* calcite-type InBO3: DFT (r2SCAN) unit-cell edge length a 4.841 Å, unit-cell edge length c 15.51 Å, crystallographic density D_x 5.495 g/cc, average nearest-neighbor distance 1.535 Å [experimental value: a = 4.823, c = 15.456 Å (calcite type)]
* PbMn2GeO6 [P4mm]: LAK (remark: doubtful) DOS within ~0.2 eV of E_F 0.069 states/eV per atom, spin polarization P close to the Fermi level 81.37 %
* ordered Sn0.25Ge0.75 [P-4m2]: LAK (remark: doubtful) DOS within ~0.2 eV of E_F 0.022 states/eV per atom
* SnZrSe4, 2D form, +1.6% in-plane biaxial strain: DFT-PBEsol theoretical bandgap 0.0 eV
* fcc Pt: DFT-PBE DOS within ~0.2 eV of E_F 1.895 states/eV per atom, average Fermi velocity 4.094 10⁵ m/s, Voigt–Reuss–Hill shear modulus 54.44 GPa, E_VRH 152.2 GPa, c11 307.2 GPa, c12 220.4 GPa [experimental value: shear modulus = 64 GPa (fcc), Young's modulus = 170 GPa (polycrystal, wire), C11 = 346 GPa (single crystal), C12 = 250.7 GPa (cubic, single crystal)]
* Fe6HoGe6 [Cmcm]: DFT-PBE volume per atom 14 A^3/atom
* wurtzite AlN [P63mc]: CHGNet 0.3.0 (machine-learned potential) volume per atom 11 A^3/atom [experimental value: volume = 10.43 Å³/atom (diffraction)]
* Ga2CuAgSe4 [I-4], biaxially strained by -1% in the (001) plane: DFT-PBE total energy per atom referenced to zero strain 0.995 meV per atom, average of the two in-plane principal stresses (tension taken as positive) -0.649 GPa
* ScPO4 [I-4], +2.4% biaxial (001) strain at constant perpendicular cell length: PET-OMAD-S (machine-learned potential) min. optical phonon freq. at Γ (imag. as negative) 115.1 cm^-1
* beta-Si3N4 [P63/m], -2.4% biaxial (0001) strain at constant perpendicular cell length: GFN1-xTB (tight binding) total energy per atom referenced to zero strain 20.40 meV per atom, average of the two in-plane principal stresses (tension taken as positive) -12.61 GPa
* HfSSe [P-3m1], P-3m1 ordered phase, 38% dissimilar pairs: DFT (r2SCAN) theoretical bandgap 0.7 eV
* VTaC2 [R-3m]: AM05 DOS within ~0.2 eV of E_F 0.397 states/eV per atom, average Fermi velocity 5.026 10⁵ m/s
* KLaO2 [R-3m]: PBE+D3 (remark: doubtful) hole effective mass (harmonic mean over directions) 1.361 mₑ
* rhombohedral BiAgSe2 [R-3m]: PET-MAD-S 1.6 (machine-learned potential) (remark: without LO-TO splitting) highest Γ-point phonon frequency 155 cm^-1
* Nb2TaK3O9 [Cm]: MACE-MPA-0 (machine-learned potential) volume per atom 14 A^3/atom
* rock-salt LiCl [Fm-3m], +4.5% biaxial strain in the (110) plane: DFT (r2SCAN) effective mass of electrons 0.47 mₑ